Calculated properties

HSEsol predicts that the (0001) surface of Fe3Si (P63/mmc) (8.1 Å film) has an electronic DOS in a window of about ±0.2 eV centered on the Fermi energy of 0.359 states/eV per atom, a DOS spin polarization near E_F of -47.72 % and a maximum local spin moment of 2.971 μB.

GGA-PBEsol gives trigonal Po₃Ra₂Sr (P3̄m1) (remark: without LO-TO splitting) a maximum zone-center phonon frequency (no LO-TO splitting) of 121 cm-1.

r2SCAN+SOC predicts that tetragonal Ga₂MoNb₂(100) (P4/mbm) (6.7 Å film) (remark: doubtful: it includes the strain energy of another functional's geometry) has a γ_surf of 2.60 J/m^2.

GGA-PBEsol predicts that hexagonal CoNi(112̄0) (P6̄m2) (3.7 Å film) has a γ_surf of 2.89 J/m^2.

r²SCAN gives Ge substituting for Sn in Ba4LaSn3O12 (Im-3m) (1 in 6) an a of 8.482 angstrom, an average bond length at the dopant site (6 nearest neighbors) of 1.957 angstrom and a relative variation of the volume per atom of -1.914 %.

LAK predicts that the (100) surface of HgS (Pmn21) (15.3 Å film) has a spectral absorptance of the suspended film at a wavelength of 589 nm of 1.997 % and a spectral absorptance of the suspended film at a wavelength of 193 nm of 23.67 %.

r²SCAN gives Si_{C} (site 2 of 3) in rhombohedral Al₂C₃Ti₄V (R3m) (1 in 12) a ΔE_sub of 4.21 eV.

GGA-PBEsol predicts that cubic AlCo₄Sc (F4̄3m) has a net spin magnetization integrated over the cell of 12.53 μB and a maximum local spin moment of 0.885 μB.

r²SCAN predicts that tetragonal PtTi (P4/mmm) has an electronic DOS in a window of about ±0.2 eV centered on the Fermi energy of 0.983 states/eV per atom and an average v_F of 4.190 10⁵ m/s.

BEEF-vdW predicts that rhombohedral CHf₂Mg(112̄0) (R3m) (8.1 Å film) has an electronic DOS in a window of about ±0.2 eV centered on the Fermi energy of 0.736 states/eV per atom.

MACE-MPA-0+D3(BJ) (machine-learned potential) predicts that triclinic As₂Be₂GeP₂Si (P1) has an atomic volume of 17.8 Å^3/atom.

r²SCAN gives orthorhombic Ge₄MoTi (Pmn2₁) a mean nearest-neighbour (NN) distance of molybdenum for a coordination number of 9 of 2.689 angstrom.

MS1 predicts that a neutral N interstitial in Ta2PdC (R-3m) (28-atom cell) has an electronic DOS in a window of about ±0.4 eV centered on the Fermi energy of 0.489 states/eV per atom.

HSE gives S_{N} (site 4 of 6) in trigonal Al₃Ga₂N₆Sc (P3m1) (1 in 18) (remark: doubtful: the cell isn't fully relaxed) a ΔE_sub of 2.76 eV.

HSE gives Ba_{Ac} in monoclinic AcBiK₂Se₄ (P2/m) (1 in 4) a calculated largest spacing between adjacent energy levels near the Fermi level of 2.179 eV and a calculated energy gap between occupied and unoccupied states of 0.000 eV.

optPBE-vdW gives rhombohedral Ag₂BaGa₂Mg₂ (R3̄m) an electronic DOS in a window of about ±0.2 eV centered on the Fermi energy of 0.541 states/eV per atom.

HISS gives a (001) slab of aragonite (CCaO₃) (7.9 Å film) an E_vac − E_CBM of 0.62 eV.

r²SCAN gives Cu5Ge (C2/m) a shortest nearest-neighbor distance of 2.507 angstrom.

PBEsol+DMFT gives the (001) surface of Cr4AlTe8 (F-43m) (11.1 Å film) a largest lasting magnetic moment of any d shell in the paramagnetic regime of 3.469 μB and a maximum short-time (τ = 0) d-shell moment of 3.681 μB.

HSE gives orthorhombic Lu₂Pt(010) (Pnma) (9.2 Å film) (remark: doubtful: it includes the strain energy of another functional's geometry) a γ_surf of 1.17 J/m^2.

rVV10 predicts that Au_{Pt} in L11 CuPt (1 in 16) has an electronic DOS in a window of about ±0.4 eV centered on the Fermi energy of 0.540 states/eV per atom.

LDA gives neutral V_{Mo} (site 3 of 4) in monoclinic Mo₄SSe₂Te₅ (Cm) (24-atom cell) a calculated energy gap between occupied and unoccupied states of 0.000 eV.

PET-MAD-S 1.6 (machine-learned potential) gives monoclinic GeSe₃Sr (C2/m) an E_form of -1.10 eV/atom.

HSE predicts that Mn_{Cu} in tetragonal Al₇Cu (P4/mmm) (1 in 8) (remark: doubtful) has a ΔE_sub of -0.13 eV.

optB88-vdW gives neutral Clᵢ in hexagonal Br₃Cl₃Ti₂ (P6̄2m) (24-atom cell, from the pure elements) a formation energy E_f of -0.04 eV.

r²SCAN predicts that tetragonal AlNbPd₅ (P4/mmm) has an a of 3.979 angstrom and a lattice parameter c of 6.884 angstrom.

GGA-PBEsol gives tetragonal Mg₄Pt₅Y(110) (P4/mmm) (9.4 Å film) an electronic DOS in a window of about ±0.2 eV centered on the Fermi energy of 0.249 states/eV per atom.

r2SCAN+rVV10 predicts that trigonal CdCo₂F₆(101̄0) (P3̄1m) (13.4 Å film) (remark: doubtful: the run may have ended in a false, metastable or unconverged electronic or spin state) has an ionization energy of 5.43 eV.

Experimentally, undoped MoO3 (orthorhombic alpha-MoO3, Pnma) has a band gap of 3.2 eV. HLE17 predicts that Y_{Mo} (site 2 of 2) in β′-MoO₃ (P2₁/c) (1 in 8) has a calculated largest spacing between adjacent energy levels near the Fermi level of 0.928 eV and a calculated energy gap between occupied and unoccupied states of 0.333 eV.

HSE12 predicts that trigonal Hf₃S₅Te (P31m) has an electron band mass of 0.56 m_e.

GGA-PBEsol gives neutral V_{Zr} (site 1 of 2) in monoclinic Hf₄N₈Zr₃ (C2/m) (30-atom cell) an electronic DOS in a window of about ±0.4 eV centered on the Fermi energy of 0.162 states/eV per atom.

r2SCAN+D3(BJ)+SOC predicts that neutral V_{Pt} (site 2 of 3) in trigonal Pt₅Se₈Te₂ (P3̄m1) (45-atom cell, from the pure elements) (remark: doubtful: it includes the strain energy of another functional's geometry) has a formation energy E_f of 2.08 eV.